Calculated properties

SrRuO3 (space group I4/mcm) by SevenNet-l3i5 (machine-learned potential) => volume 12.6 Å³/atom; vs observed: SrRuO3 (Pnma): volume = 12.08 Å³/atom (diffraction)
Al2Ga2PAs3 (space group Pm) by PET-OMAD-S (machine-learned potential) => E_form -0.39 eV/atom
Cs2Ge2Cl3Br3 (space group P-4m2), on the lattice of Cs2Sn2Cl3Br3 by SCAN => theoretical energy gap 1.60 eV
B2Te5 (space group I4/m) by GGA-PBEsol => single-crystal elastic constant C13 10.95 GPa, single-crystal elastic constant C33 114.2 GPa, single-crystal elastic constant C44 21.11 GPa, VRH Poisson's ratio 0.151, longitudinal sound velocity vl (polycrystalline) 3.157 km/s, S-wave velocity of the polycrystalline material 2.024 km/s